Simulation summary

| formula | space group | case | method | remark | result | experiment |
|---|---|---|---|---|---|---|
| InP (indium phosphide) | - | thin film exposing the (110) face, slab thickness of about 12 Å | HSE06@PBE | - | EA 3.77 eV | - |
| GaN (gallium nitride) | - | (10-10) slab, film thickness 13.9 Å | PBE | - | surface formation energy 1.56 J m-2 | - |
| Al2Ti | Fm-3m | - | vdW-DF-cx | - | average DOS within approximately ±0.2 eV of the Fermi level 0.642 states/eV per atom; average vF 4.168 10⁵ m/s | - |
| rock-salt lead telluride(001) surface | - | film thickness 6.4 Å | LAK | - | calculated Eg 1.64 eV | bulk PbTe (NaCl type, Fm-3m): band gap 0.29 eV (at L) |
| Pb4SnSe4Te | R3m | (11-20) surface, 4.3 Å film | PBEsol | - | calculated direct gap Eg,dir 1.318 eV | bulk Pb4SnSe4Te (alloy, Fm-3m): band gap 0.14 eV (300 K, handbook value) |
| TaNb3S4Se4 | P3m1 | In substituting for Nb (site 2 of 3), 1 in 9 | PBE+D3(BJ) | - | lattice constant a 3.384 Å; unit cell dimension c 24.08 Å; avg. dopant–NN distance (6 neighbors) 2.750 Å; atomic volume change ΔΩ/Ω0 1.729 % | - |
| NaC | I41/acd | - | PET-OMAD-S (machine-learned potential) | - | atomic volume 17.7 Å³ per atom | volume 18.01 Å³/atom (diffraction) |
| SrPb2Ti3O9 | P4mm | vanadium-on-titanium substitution (site 1 of 3), 16.7% V-doped | PBEsol+U | - | calculated occupied-unoccupied gap 0.334 eV | - |
| ZrHfO4 | P21/m | In substituting for Zr, 1 in 4 | HSE06@PBE | - | calculated widest DOS gap near the Fermi level EF 4.710 eV; calculated occupied-unoccupied gap 1.128 eV; M_tot per cell 1 Bohr magnetons; highest spin moment of any atom 0.283 Bohr magnetons | - |
| In6Al5GaP10As2 | P1 | - | LDA | - | hole effective mass (harmonic mean over directions) 0.200 m_0 | - |
| Rb2KAuO | P4/mmm | - | PBE | doubtful: it includes the strain energy of another functional's geometry | ΔE_mix vs. Pm-3m K3AuO and Pm-3m Rb3AuO 1.469 meV per atom | - |
| NbS2 (niobium disulfide) | - | nanosheet | PBEsol | - | lattice constant a 3.299 Å; average nearest-neighbour interatomic distance 2.460 Å; geometric thickness (center to center of the outermost atoms) 3.114 Å; average distance from S to its 3 nearest neighbors 2.460 Å | - |